DFT results

Task: estimate the HSE06@PBE result for LiOH (P4/nmm) (-0.75% uniaxial strain along [100]).
Answer: computed minimum direct band gap 6.159 eV

Task: estimate the PBEsol result for ordered Cd0.25Zn0.75Se0.5Te0.5 (Pm) (at 1 GPa).
Answer: electron effective mass m* 0.08 mₑ

Task: estimate the PBE result for Ti2CaSr2O7 (I4mm).
Answer: a-axis lattice constant 3.921 angstrom, c lattice constant 20.15 angstrom, ρ 4.535 g/cm3, mean NN distance 2.096 angstrom, smallest first-neighbour distance of calcium 2.372 angstrom and distance from Ca to its farthest first-shell neighbor 2.782 angstrom

Task: estimate the GW (G0W0 from PBE) result for ordered Cd0.5Zn0.5F2 (Cmmm) (under uniaxial strain of -3% in the [100] direction, other dimensions fixed).
Answer: computed minimum direct band gap 6.188 eV

Q: What does SevenNet-0 (machine-learned potential) give for GeO2 (Fm-3m)?
A: The E_f is -1.07 eV per atom.
As measured, GeO2 (phase not stated) has a formation enthalpy of -535 kJ/mol.

Task: estimate the PET-OMat-S (machine-learned potential) result for L10 CuAu (P4/mmm) ((001) plane strained biaxially by +1%) (remark: doubtful: it relaxed to a cell whose proportions differ from the given one's by over 8%).
Answer: V/N 14.9 Å³ per atom
As measured, unstrained CuAu (P4/mmm) has a volume of 14.39 Å³/atom (diffraction).

Q: What does LDA give for BiInCs2Cl6 (P4/mmm) (strained +3% in shear between [110] and [001])?
A: The shear component of the stress tensor is 0.063 GPa.

Task: estimate the PW91 result for ScCuO2 (P-6m2) (remark: doubtful: it includes the strain energy of another functional's geometry).
Answer: E_f -2.10 eV per atom

Q: What does CHGNet 0.3.0 (machine-learned potential) give for MoWS3O (P1) (remark: doubtful: the cells may differ in a second way, such as a distortion that only some of them made, so their differences needn't come from the stated change)?
A: The ΔE relative to the Amm2 configuration is -23.20 meV atom⁻¹.

Task: estimate the PET-MAD-S 1.6+D3(BJ) (machine-learned potential) result for Ga6InAs7 (R3m) (remark: without LO-TO splitting).
Answer: highest phonon wavenumber at q = 0 (without LO–TO splitting) 280 1/cm

Task: estimate the revPBE+D3 result for InN.
Answer: V/N 15.7 Å³ per atom
Experiment gives it a volume of 15.39 Å³/atom (diffraction).

Task: estimate the PBEsol result for an ultrathin sheet of MoVO5 (εyy = +2%, other strain components zero, y in-plane and ⊥ shortest lattice vector).
Answer: mean NN distance 1.715 angstrom, separation of the outermost nuclei along the surface normal 6.199 angstrom, smallest first-neighbour distance of molybdenum 1.775 angstrom and distance from Mo to its farthest first-shell neighbor 1.776 angstrom

Q: What does HSE06@PBE give for cubic perovskite SnPbO3?
A: The computed VBM–CBM gap is 3.08 eV.
When SnPbO3 (Fd-3m) is measured, the band gap is 2.8 eV (powder, UV-vis diffuse reflectance).

Q: What does PET-OMat-S (machine-learned potential) give for ordered Cd0.25Mg0.75O (Pm)?
A: The V/N is 13.3 Å³ per atom.

Task: estimate the PBEsol result for Zn3Mg4O7 (Cm) (ε_[001] = -3%, uniaxial).
Answer: V/N 9.4 Å³ per atom

Task: estimate the PBEsol result for Ru4HfSrSi4 (C2/m) ((010) plane strained biaxially by +1.6%).
Answer: distance from Hf to its farthest first-shell neighbor 3.538 angstrom and ε⊥ (normal to the (010) plane) -1.473 %

Q: What does mBJ give for LaSbSc2O6 (R32) (at 16 GPa)?
A: The computed VBM–CBM gap is 1.54 eV.

Q: What does MACE-MPA-0 (machine-learned potential) give for Pd4Ag5Sn3 (P3m1)?
A: The E_f is -0.22 eV per atom.

Task: estimate the MACE-MPA-0 (machine-learned potential) result for Ru2Ta2CN3 (C2/m) (remark: doubtful: it relaxed to a cell whose proportions differ from the given one's by over 8%; without LO-TO splitting).
Answer: highest phonon wavenumber at q = 0 (without LO–TO splitting) 571 1/cm

Task: estimate the r²SCAN result for Al2InP3 (P3m1) (fixed InAl2As3 cell).
Answer: computed VBM–CBM gap 1.75 eV

Q: What does MACE-MPA-0 (machine-learned potential) give for Sn5Si9 (R3m)?
A: The lowest optical-branch frequency at the BZ center (negative for an imaginary mode) is 31.28 1/cm.

Task: estimate the PBE result for cubic perovskite PbCsF3 ((001) plane strained biaxially by -0.75%).
Answer: V/N 23.3 Å³ per atom
When unstrained PbCsF3 (Pm-3m) is measured, the volume is 21.77 Å³/atom (diffraction).

Q: What does LDA give for a sheet of ZrS2 (+1.5% uniaxial strain along a shortest lattice vector)?
A: The mean NN distance is 2.524 angstrom, the separation of the outermost nuclei along the surface normal is 2.859 angstrom, the smallest first-neighbour distance of zirconium is 2.524 angstrom, the distance from Zr to its farthest first-shell neighbor is 2.536 angstrom and the in-plane strain perpendicular to the loading direction is -0.289 %.

Q: What does WC give for RbF (P6_3/mmc)?
A: The computed minimum direct band gap is 5.058 eV.
In the lab, RbF (Fm-3m) shows a band gap of 10.0 eV (approximate value).